Task: estimate the r2SCAN+rVV10 result for RbOsCl₆ (space group R-3, no. 148).
Answer: maximum local moment m_max 1.59 μB, saturation magnetic polarisation J_s 0.00 T and energy advantage of parallel spin alignment over the best alternative arrangement -37 meV per magnetic atom

Q: What does DFT-r2SCAN give for Be₂CoO₃ (space group Cmc2₁, no. 36)?
A: The maximum local moment m_max is 2.43 μB, the saturation magnetic polarisation J_s is 0.00 T and the energy advantage of parallel spin alignment over the best alternative arrangement is -17 meV per magnetic atom.

Task: estimate the r2SCAN+U result for CoVO3 (space group Cmcm).
Answer: maximum local moment m_max 2.52 μB, saturation magnetic polarisation J_s 0.66 T and energy advantage of parallel spin alignment over the best alternative arrangement 7 meV per magnetic atom

Q: What does r2SCAN+U give for NiMn₂F₆ (space group P2, no. 3)?
A: The maximum local moment m_max is 4.28 μB, the saturation magnetic polarisation J_s is 0.53 T and the energy advantage of parallel spin alignment over the best alternative arrangement is -27.3 meV per magnetic atom.

Task: estimate the r2SCAN+rVV10 result for Cs₂CrS₂ (space group Ibam, no. 72).
Answer: maximum local moment m_max 3.17 μB, saturation magnetic polarisation J_s 0.00 T and energy advantage of parallel spin alignment over the best alternative arrangement -135 meV per magnetic atom

Q: What does r2SCAN+rVV10 give for Ba₂VSb₂ (space group Ibam, no. 72)?
A: The maximum local moment m_max is 2.56 μB, the saturation magnetic polarisation J_s is 0.19 T, the magnitude of the spin polarisation of the Fermi-level density of states is 100 % and the energy advantage of parallel spin alignment over the best alternative arrangement is 9.6 meV per magnetic atom.

Task: estimate the r2SCAN+U result for KCoO₂ (space group Pna2₁, no. 33).
Answer: maximum local moment m_max 2.71 μB, saturation magnetic polarisation J_s 0.00 T and energy advantage of parallel spin alignment over the best alternative arrangement -244.2 meV per magnetic atom

Task: estimate the DFT-r2SCAN result for Ti2CuSb3 (space group P-4m2).
Answer: maximum local moment m_max 0.19 μB, saturation magnetic polarisation J_s 0.05 T and magnitude of the spin polarisation of the Fermi-level density of states 14 %

Q: What does r2SCAN+rVV10 give for PuO₂(OH)₂·4H₂O (space group P1, no. 1) (remark: the magnetic order is undecided)?
A: The maximum local moment m_max is 1.62 μB and the saturation magnetic polarisation J_s is 0.13 T.

Q: What does r2SCAN+rVV10 give for CsMn₄AsSe₃ (space group Amm2, no. 38)?
A: The maximum local moment m_max is 4.01 μB, the saturation magnetic polarisation J_s is 0.00 T and the energy advantage of parallel spin alignment over the best alternative arrangement is -435 meV per magnetic atom.

Task: estimate the DFT-r2SCAN result for O3-type NaCrO₂.
Answer: maximum local moment m_max 2.41 μB, saturation magnetic polarisation J_s 0.00 T and energy advantage of parallel spin alignment over the best alternative arrangement -32 meV per magnetic atom

Q: What does DFT-r2SCAN give for MnV2O6 (space group C222)?
A: The maximum local moment m_max is 3.79 μB, the saturation magnetic polarisation J_s is 0.00 T and the energy advantage of parallel spin alignment over the best alternative arrangement is -6 meV per magnetic atom.

Task: estimate the DFT-r2SCAN result for YCuO₃ (space group R-3c, no. 167).
Answer: maximum local moment m_max 0.77 μB, saturation magnetic polarisation J_s 0.00 T and energy advantage of parallel spin alignment over the best alternative arrangement -131 meV per magnetic atom

Q: What does r2SCAN+U give for Mn₂CrO₄ spinel (space group Fd-3m, no. 227)?
A: The maximum local moment m_max is 4.17 μB, the saturation magnetic polarisation J_s is 0.30 T and the energy advantage of parallel spin alignment over the best alternative arrangement is -23 meV per magnetic atom.
Measurements on Mn2CrO4 (spinel) find a saturation moment per atom of 0.154 μB.

Task: estimate the DFT-r2SCAN result for Ti₄Fe₄H (space group I4/mmm, no. 139).
Answer: maximum local moment m_max 2.07 μB, saturation magnetic polarisation J_s 0.28 T, magnitude of the spin polarisation of the Fermi-level density of states 3 % and energy advantage of parallel spin alignment over the best alternative arrangement 25.4 meV per magnetic atom

Task: estimate the r2SCAN+U result for Sr₃FeOsO₇ (space group I4mm, no. 107).
Answer: maximum local moment m_max 3.84 μB and saturation magnetic polarisation J_s 0.00 T

Task: estimate the DFT-r2SCAN result for SrFeNiAs₂ (space group I-4m2, no. 119).
Answer: maximum local moment m_max 2.67 μB, saturation magnetic polarisation J_s 0.00 T, magnitude of the spin polarisation of the Fermi-level density of states 0.0 % and energy advantage of parallel spin alignment over the best alternative arrangement -216 meV per magnetic atom

Q: What does DFT-r2SCAN give for RbFeO₂ (space group Fd-3m, no. 227)?
A: The maximum local moment m_max is 3.43 μB, the saturation magnetic polarisation J_s is 0.00 T and the energy advantage of parallel spin alignment over the best alternative arrangement is -585 meV per magnetic atom.
Measurements on RbFeO2 (Pbca) find an ordered moment of 3.925 μB (for Fe, neutron powder diffraction).

Task: estimate the DFT-r2SCAN result for Cu3Hg(OH)6Cl2 (space group R-3m).
Answer: maximum local moment m_max 0.68 μB, saturation magnetic polarisation J_s 0.00 T and energy advantage of parallel spin alignment over the best alternative arrangement -35 meV per magnetic atom

Q: What does r2SCAN+U give for ZnNi₂Co₂O₅ (space group R-3m, no. 166)?
A: The maximum local moment m_max is 2.60 μB, the saturation magnetic polarisation J_s is 0.00 T and the energy advantage of parallel spin alignment over the best alternative arrangement is -72 meV per magnetic atom.

Task: estimate the r2SCAN+U result for MnO(OH)₂ (space group P-1, no. 2).
Answer: maximum local moment m_max 2.52 μB, saturation magnetic polarisation J_s 0.00 T and energy advantage of parallel spin alignment over the best alternative arrangement -1.4 meV per magnetic atom

Task: estimate the r2SCAN+U result for MgV₆O₇ (space group R3m, no. 160).
Answer: maximum local moment m_max 2.14 μB, saturation magnetic polarisation J_s 0.00 T and energy advantage of parallel spin alignment over the best alternative arrangement -403 meV per magnetic atom

Q: What does DFT-r2SCAN give for MnNiSi (space group F-43m, no. 216)?
A: The maximum local moment m_max is 3.28 μB, the saturation magnetic polarisation J_s is 0.91 T, the magnitude of the spin polarisation of the Fermi-level density of states is 21 % and the energy advantage of parallel spin alignment over the best alternative arrangement is 145 meV per magnetic atom.
In the lab, MnNiSi (phase not stated) shows a saturation moment per atom of 0.837 μB (4.2 K, at 21.6 kOe).

Task: estimate the DFT-PBE result for CeIr₃Si₂ (space group Imma, no. 74).
Answer: maximum local moment m_max 0.59 μB, saturation magnetic polarisation J_s 0.00 T, magnitude of the spin polarisation of the Fermi-level density of states 0.0 % and energy advantage of parallel spin alignment over the best alternative arrangement -3 meV per magnetic atom